According to DFT-LDA, K₂LiSi₄As₅Te₂ (Cmc2₁) has a theoretical density of 3.84 g/cc.
At the Meep, on r²SCAN+U with the gap of HSE06 level, BeTi₂O₃ (P6̄2m) shows a wire grid polarizer contrast ratio at 365 nm of 15.8 dB and a transmission of the wire grid at 365 nm of 68 %.
According to r²SCAN+rVV10, the (111) facet of K₅MnZrNbO₅F₆ (P4̄2₁m) has an E_surf of 0.82 J/m2.
At the r2SCAN meta-GGA level, La₂Al₃Th₂Si₃O₅ (R3̄m) shows a theoretical density of 6.01 g/cc, an energy relative to competing phases of 64 meV/atom, a cohesive energy (E_coh) of 6.20 eV atom⁻¹ and a density of states at the Fermi level of 0.13 per eV per atom.
According to r²SCAN+U, K2MnF6 (P63mc) has a shear modulus of 15 GPa and a Young modulus of 39 GPa.
According to r²SCAN+rVV10, the (100) facet of Cs₂TlSb₃As₄ (P2₁2₁2₁) has an E_surf of 0.21 J/m2.
At the HSE06 hybrid DFT level, GeBO₃ (R3̄) shows a calculated bandgap of 4.88 eV.
According to HSE06 with spin-orbit coupling, on the junction's k-mesh, ZnGa₂As₂S (Imm2) (donors: 5, acceptors: 5, bias: 0.3) has a calculated energy gap Eg of the crystal forming the junction (spin-orbit interaction included) of 1.80 eV.
According to r2SCAN meta-GGA, Ru₂Rh₂BeSi₂ (Pnma) has a formation energy from the elements of -0.65 eV atom⁻¹.
At the r2SCAN meta-GGA level, Na2HgSiO4 (I-4) shows a shear modulus of 24 GPa and a Young modulus of 65 GPa.
According to DFT (PBEsol), ordered CuIn₁.₅Ga₀.₅ (P4̄m2) has a shear modulus of 30 GPa and a Young modulus of 80 GPa.
According to r²SCAN+rVV10, the (111) facet of CdTe₂ (Pnnm) has an E_surf of 0.37 J/m2.
At the r2SCAN meta-GGA level, V₂Ir₂Ge₉ (Imm2) shows a formation energy from the elements of -0.23 eV atom⁻¹.
At the r2SCAN meta-GGA level, Al₂CrO₆ (P4₂/mnm) shows a theoretical density of 4.13 g/cc, an energy relative to competing phases of 163 meV/atom, a cohesive energy (E_coh) of 5.50 eV atom⁻¹ and a density of states at the Fermi level of 0.28 per eV per atom.
According to r2SCAN meta-GGA, AlVO₄ (Cmm2) has a magnetic moment per atom of 0.00 μB per atom.
As measured, BiTa7O19 (P-6c2) has a volume of 12.43 Å³/atom (diffraction). At the r2SCAN meta-GGA level, BiTa₇O₁₉ (P6̄c2) shows an average volume per atom of 12.5 Å³/atom.
At the r2SCAN meta-GGA level, the (11-23) surface of Ca3Mg6Si5 (P63/m) shows an E_surf of 0.92 J/m2.
At the r2SCAN meta-GGA level, TiNbC₂ (I4₁/amd) shows a theoretical density of 6.39 g/cc, an energy relative to competing phases of -7 meV/atom, a cohesive energy (E_coh) of 7.43 eV atom⁻¹ and a density of states at the Fermi level of 0.26 per eV per atom.
According to a model fitted to full electron-phonon transport (PBEsol, on bands fitted to HSE06's, with spin-orbit coupling), wurtzite GaN has an optimised power factor S²σ for hole doping (directional mean, model calibrated on full matrix elements) of 29 μW/(cm K²).
According to r²SCAN+rVV10, TlIn3S3 (Pnnm) has an average volume per atom of 25.6 Å³/atom.
According to r2SCAN meta-GGA, TiTaTc₂ (Fm3̄m) has a shear modulus of 106 GPa and a Young modulus of 279 GPa.
At the the Bethe-Salpeter equation (on r²SCAN's bands, from G0W0's gap) level, K₂BaMo₂O₈ (R3m) (gap: G0W0) shows a calculated optical gap (first bright exciton, based on the G₀W₀ band gap) of 4.91 eV.
At the HSE06 hybrid DFT level, TeO₂ (Pbcn) (wavelength: 193) shows an index of refraction at λ = 193 nm (HSE06) of 2.28 and a birefringence at 193 nm from the HSE06 band structure of 0.195.
At the r2SCAN meta-GGA level, ordered Ga₀.₅Al₀.₅BO₃ (R3̄) shows a calculated bandgap of 5.86 eV.